SevenNet-0 (machine-learned potential) gives SnPbZrTiO6 (space group Pmm2) a cell volume per atom of 14.4 Å^3/atom. PBE+U predicts that thortveitite-type dimanganese diphosphate (space group C2/m) has a cell volume per atom of 11.9 Å^3/atom. In experiments on Mn2P2O7 (C2/m), the volume is 11.45 Å³/atom (diffraction). PET-OMat-S+D3(BJ) (machine-learned potential) predicts that Ga3AlS6 (space group R3) has a cell volume per atom of 17.8 Å^3/atom. PBEsol predicts that In2SbAs (space group P-4m2) has a cell volume per atom of 31.4 Å^3/atom. MACE-MPA-0 (machine-learned potential) predicts that cubic BaTiO3 (space group Pm-3m) has a cell volume per atom of 13.1 Å^3/atom. When it is measured, the volume is 12.86 Å³/atom (diffraction). PBEsol predicts that MgHg3SO3 (space group P3m1) has a cell volume per atom of 18.3 Å^3/atom. PET-OMat-S (machine-learned potential) gives GaSb (gallium(III) antimonide) a cell volume per atom of 30.0 Å^3/atom. PBEsol gives Cd3HgTe4 (space group P-43m) a cell volume per atom of 34.0 Å^3/atom. LDA predicts that ScAlN2 (space group P4/mmm) has a cell volume per atom of 9.7 Å^3/atom. MACE-MPA-0 (machine-learned potential) predicts that CdAgPO4 (space group Cmcm) has a cell volume per atom of 13.1 Å^3/atom. PBE gives ScIn2N3 (space group Cmc2_1) a cell volume per atom of 15.5 Å^3/atom. PBE gives Mg (elemental magnesium) (space group R-3m) a cell volume per atom of 22.9 Å^3/atom. As measured, Mg (P63/mmc) has a volume of 23.24 Å³/atom (diffraction). PBE gives SnSiGe2 (space group R3m) a cell volume per atom of 25.8 Å^3/atom. PBEsol gives TiSnSe (space group P3m1) a cell volume per atom of 20.3 Å^3/atom. r2SCAN gives SnSi5 (space group P3m1) a cell volume per atom of 22.3 Å^3/atom. SevenNet-l3i5 (machine-learned potential) gives HgTe (space group F-43m) a cell volume per atom of 36.9 Å^3/atom. Measurements on it find a volume of 33.50 Å³/atom (diffraction). PBE predicts that TiPtSi2 (space group Pmn21) has a cell volume per atom of 15.5 Å^3/atom. MACE-MPA-0 (machine-learned potential) gives CrTiCN (space group P4/mmm) (remark: not the ground state) a cell volume per atom of 8.9 Å^3/atom. MACE-MPA-0 (machine-learned potential) predicts that Cr3CuN (space group Pm-3m) has a cell volume per atom of 10.6 Å^3/atom. MACE-MPA-0 (machine-learned potential) gives BaCo2P2O8 (space group R-3) a cell volume per atom of 12.8 Å^3/atom. Experimentally, it has a volume of 12.15 Å³/atom (298 K, diffraction). r2SCAN predicts that HfTiGa2As2 (space group C2) has a cell volume per atom of 16.8 Å^3/atom. PBEsol predicts that CsRbO2 (space group Imm2) has a cell volume per atom of 23.5 Å^3/atom. PBEsol gives Ge2SiN4 (space group Pm) a cell volume per atom of 11.7 Å^3/atom. PET-MAD-S 1.6+D3(BJ) (machine-learned potential) predicts that Mo2SSe2Te (space group P21/m) has a cell volume per atom of 21.4 Å^3/atom. MACE-MPA-0 (machine-learned potential) predicts that Cs2LiInCl6 (space group Fm-3m) has a cell volume per atom of 28.9 Å^3/atom. As measured, Cs2LiInCl6 (R-3m) has a volume of 28.02 Å³/atom (diffraction). PBEsol gives Cd3ZnO4 (space group Pmmm) a cell volume per atom of 12.1 Å^3/atom. PBEsol gives Ni4CuAgTe8 (space group F-43m) a cell volume per atom of 22.9 Å^3/atom. optB88-vdW gives Ba2BiNbO6 (space group I4/m) a cell volume per atom of 16.2 Å^3/atom. MACE-MPA-0 (machine-learned potential) predicts that ZrTiO4 (zirconium titanate) (space group Pmc2_1) (remark: doubtful) has a cell volume per atom of 19.5 Å^3/atom. PBEsol predicts that tetragonal ZrOS (space group P4/nmm) has a cell volume per atom of 13.4 Å^3/atom. Experimentally, ZrOS (P213) has a volume of 15.40 Å³/atom (diffraction). PBE predicts that vacancy-ordered double perovskite Rb2TeBr6 (space group Fm-3m) has a cell volume per atom of 37.9 Å^3/atom. AM05 predicts that zinc-blende SiGe (space group F-43m) has a cell volume per atom of 21.3 Å^3/atom.